HfSSe, sheet | SCAN | VBM depth below vacuum: 6.12 eV
LiInO (P4/mmm, #123), (110) slab, 6.4 Å thick film | DFT-PBE | γ_surf: 0.40 J/m^2
ordered Sn0.5Ge0.25Si0.25 (Cm, #8), (010) slab, 11.0 Å thick film | r²SCAN+rVV10 (remark: doubtful) | mean density of states in a window of roughly ±0.2 eV centred on E_F: 0.314 states/eV per atom
lonsdaleite (C) (P63/mmc, #194), substitutional nitrogen (NC), 1 in every 48 substituted | DFT-PBEsol | theoretical largest energy gap near the Fermi level: 2.786 eV | theoretical energy gap between occupied and unoccupied states: 0.000 eV; vs measured: undoped C (phase not stated): band gap 5.47 eV (300 K)
Zn3Cd3S5Se (P3m1, #156) | DFT (LDA) | theoretical largest energy gap near the Fermi level: 0.485 eV | theoretical energy gap between occupied and unoccupied states: 0.485 eV
ordered In0.75Ga0.25Se (Pm, #6), two-dimensional (2D) nanosheet, 1 monolayer | PBE0@PBE (remark: doubtful) | VBM depth below vacuum: 6.82 eV
ordered Mg0.25Cd0.5Zn0.125Hg0.125Te (Imm2, #44), neutral magnesium monovacancy (VMg) (site 1 of 2), 32-atom supercell | DFT-PBE (remark: doubtful: the moment doesn't fit the electron count, so bands are partly filled on this k-mesh) | cell spin magnetic moment: 0.747 μB | maximum spin magnetic moment on a single atom: 0.084 μB
Au (Fm-3m), (111) surface, 11.8 Å film | LDA (VWN) | theoretical E_g: 0.00 eV; vs measured: bulk Au (Fm-3m): band gap 0 eV (a metal, no gap)
ordered ZnS0.4Te0.6 (R3m, #160), (11-20) slab, 8.2 Å thick film | PET-OMat-S+D3(BJ) (machine-learned potential) | γ_surf: 0.39 J/m^2
wurtzite CuCl, (10-10) slab, 10.0 Å thick film | DFT-PBE | VBM depth below vacuum: 5.43 eV
rock-salt AgCl (Fm-3m, #225), copper substituting for silver (CuAg), 1 in every 16 substituted | DFT-PBEsol | theoretical largest energy gap near the Fermi level: 0.337 eV | theoretical energy gap between occupied and unoccupied states: 0.337 eV; vs measured: undoped AgCl (Fm-3m): band gap 3.33 eV (approximate)
anatase TiO2, (110) slab, 5.3 Å thick film | DFT (LDA) | γ_surf: 1.34 J/m^2; vs measured: TiO2 (anatase, I41/amd): mean surface energy 0.74 J/m² (anhydrous surface)
TiSi3C4 (P3m1), P substituting for C (site 4 of 4), 1 in 16 | DFT-PBE (remark: doubtful) | cell spin magnetic moment: 0.002 μB | maximum spin magnetic moment on a single atom: 0.000 μB
Bi2SbAsSe3Te3 (Pm, #6) | PET-OMAD-S+D3(BJ) (machine-learned potential) | G_H: 22.65 GPa | VRH-averaged elastic modulus E: 59.09 GPa | highest phonon frequency at q = 0 for the cell used in the calculation: 179.9 cm-1 | E_mix (ref. Bi2Sb2Se3Te3 and Bi2As2Se3Te3, both Pm): -7.750 meV per atom
MoTiC (P3m1, #156), (11-20) slab, 7.5 Å thick film | DFT-PBE | work function Φ: 3.44 eV
AlMoTiC (P-6m2, #187), neutral titanium monovacancy (VTi), 32-atom supercell, referenced to the pure elements | DFT-PBE (remark: doubtful: it includes the strain energy of another functional's geometry) | formation enthalpy: 4.00 eV
VSe2 (P-3m1, #164) | PBE+D3(BJ) | lattice parameter a: 3.302 Å | lattice parameter c: 5.972 Å | crystal density: 6.150 g/cm^3 | average nearest-neighbour interatomic distance: 2.473 Å | mean interlayer distance: 5.972 Å; vs measured: a = 3.358, c = 6.101 Å (1T polytype, 300 K, powder X-ray diffraction)
ordered Sn0.5Ge0.5O2 (P2, #3) | DFT-PBE | crystal density: 4.323 g/cm^3 | average nearest-neighbour interatomic distance: 1.822 Å | lattice parameter a: 6.024 Å | unit cell dimension b: 5.214 Å | lattice parameter c: 9.368 Å | β (conventional cell): 90.39 °
Bi2Sb2SeSTe4, sheet | DFT-r2SCAN | electron band mass: 0.12 m_0
YKF4, film, in (11-20) orientation,, thickness: approx. 8 Å, indexing: ordered cell, substitution: Rb for outermost K | HSE06@PBE | theoretical E_g: 8.41 eV
C15 Bi2Rb, cadmium substituting for bismuth (CdBi), doped with 25% cadmium | PW91 (remark: doubtful) | mean density of states in a window of roughly ±0.4 eV centred on E_F: 0.503 states/eV per atom
IrLaSi3 (I4mm, #107), (100) slab, 6.4 Å thick film | PBEsol+SOC | work function Φ: 4.05 eV
zinc-blende HgSe (F-43m, #216), (110) slab, 11.1 Å thick film | DFT-PBE | VBM depth below vacuum: 5.31 eV; vs measured: HgSe (F-43m): ionisation energy 5.8 eV (photoelectric threshold)
SbVSe4 (Imma, #74), (110) slab, 7.7 Å thick film | SevenNet-l3i5 (machine-learned potential) | γ_surf: 0.04 J/m^2